{"compound": "InCu2ScO4", "space_group": "C2/m, No. 12", "system": "+3% biaxial strain parallel to (010)", "method": "DFT-r2SCAN", "calculated VBM–CBM gap [eV]": 1.23}
{"compound": "TiSi3O8", "space_group": "R3m, No. 160", "system": "R3m ordering, 50% unlike pairs", "method": "DFT-PBE", "calculated VBM–CBM gap [eV]": 4.18}
{"compound": "RuIrCo", "space_group": "Imm2", "system": "-2.4% uniaxial strain along [001]", "method": "optB88-vdW", "calculated VBM–CBM gap [eV]": 0.00}
{"compound": "MgBaTe2O7", "space_group": "Ama2, No. 40", "method": "HSE06@PBE", "calculated VBM–CBM gap [eV]": 3.81}
{"compound": "Al2CuRh", "space_group": "P4/mmm, No. 123", "system": "+2% biaxial strain parallel to (001)", "method": "WC", "calculated VBM–CBM gap [eV]": 0.00}
{"compound": "Ni3Sb", "space_group": "P6_3/mmc, No. 194", "method": "DFT-r2SCAN", "calculated VBM–CBM gap [eV]": 0.00}
{"compound": "BiNaS2", "space_group": "R-3m, No. 166", "system": "+1.5% biaxial strain parallel to (0001)", "method": "DFT-PBE", "calculated VBM–CBM gap [eV]": 1.34, "lab value": "BiNaS2 (alloy, Fm-3m): band gap 1.4 eV (nanostructure, optical absorption)"}
{"compound": "YScSi2O7", "space_group": "C2", "system": "+3.6% biaxial strain in the (001) plane", "method": "rVV10", "calculated VBM–CBM gap [eV]": 4.20}